Computed values

At the DFT-LDA level, AlSb (space group R$\bar{3}$m) (at p = 2 GPa) shows a volume per atom of 21 Å3/atom. In experiments on AlSb (F-43m) at ambient pressure, the volume is 28.86 Å³/atom (diffraction).
According to r2SCAN meta-GGA, WNbTa$_{6}$C$_{4}$N$_{4}$ (space group Fmm2) has a volume per atom of 11 Å3/atom.
At the vdW-DF3-opt2 level, Co2NiAl5 (space group I4mm) shows a volume per atom of 13 Å3/atom.
According to r2SCAN meta-GGA, CdCa (space group Pnma) has a volume per atom of 30 Å3/atom.
According to rVV10, C$_{14}$H$_{14}$I$_{2}$N$_{2}$OZn (space group P$\bar{1}$) has a volume per atom of 12 Å3/atom.
According to HSE06 hybrid DFT, TiHf$_{2}$N (space group Cmmm) has a volume per atom of 16 Å3/atom.
At the r2SCAN meta-GGA level, Fe$_{2}$CuSrF$_{8}$ (space group Cmmm) shows a volume per atom of 14 Å3/atom.
At the r2SCAN+D3(BJ) level, TiHf$_{2}$Te$_{6}$ (space group C2/m) (-1% biaxial strain parallel to (100)) shows a volume per atom of 30 Å3/atom.
At the DFT (PBEsol) level, Mn$_{4}$MgS$_{3}$Se$_{2}$ (space group R3m) (remark: not the ground state) shows a volume per atom of 23 Å3/atom.
At the GFN1-xTB (tight binding) level, ordered Sn$_{0.5}$Ge$_{0.5}$ (space group C2/m) (-3.6% biaxial strain parallel to (010)) shows a volume per atom of 18 Å3/atom.
At the HSE06 hybrid DFT level, NiPdGe$_{2}$ (space group P2$_{1}$/m) (at p = 12 GPa) shows a volume per atom of 14 Å3/atom.
At the PET-OMat-S (machine-learned potential) level, HfCo$_{2}$Si$_{2}$ (space group I4/mmm) (under uniaxial strain of +1% in the [110] direction) shows a volume per atom of 13 Å3/atom.
According to r2SCAN+rVV10, MoReTe4 (space group P-6m2) (at 2 GPa) has a volume per atom of 25 Å3/atom.
At the DFT (PBEsol) level, Ca$_{2}$GeTe$_{4}$ (space group P2$_{1}$/m) shows a volume per atom of 31 Å3/atom.
At the rev-vdW-DF2 level, ZrWTa$_{2}$Se$_{8}$ (space group P$\bar{6}$m2) shows a volume per atom of 23 Å3/atom.
At the GAM level, Pd$_{4}$TiHf$_{2}$P$_{4}$ (space group Pm) (under uniaxial strain of -0.75% in the [001] direction) shows a volume per atom of 16 Å3/atom.
At the PET-OMat-S (machine-learned potential) level, Co$_{3}$RuGeSi$_{3}$ (space group R3) shows a volume per atom of 12 Å3/atom.
At the r2SCAN+D3(BJ) level, Sn$_{3}$TiSSe$_{7}$ (space group Pm) (-2.4% biaxial strain parallel to (001)) shows a volume per atom of 24 Å3/atom.
According to HSE06 hybrid DFT, Ba$_{4}$SrSe$_{4}$S (space group Immm) has a volume per atom of 35 Å3/atom.
According to HSE06 hybrid DFT, PbBaNCl (space group Pmm2) (at p = 1.5 GPa) has a volume per atom of 26 Å3/atom.
At the HSE06 hybrid DFT level, SrLi$_{2}$GeSe$_{4}$ (space group I$\bar{4}$2m) shows a volume per atom of 24 Å3/atom.
At the r2SCAN meta-GGA level, NbBi$_{2}$KO$_{6}$ (space group R3) shows a volume per atom of 16 Å3/atom.
At the MEAM (force field) level, Fe$_{4}$Mn (space group C2/m) (+2.4% biaxial strain parallel to (001)) shows a volume per atom of 12 Å3/atom.
According to PET-OMat-S (machine-learned potential), Zn$_{2}$Mn$_{3}$Y$_{3}$N$_{2}$ (space group R$\bar{3}$m) has a volume per atom of 17 Å3/atom.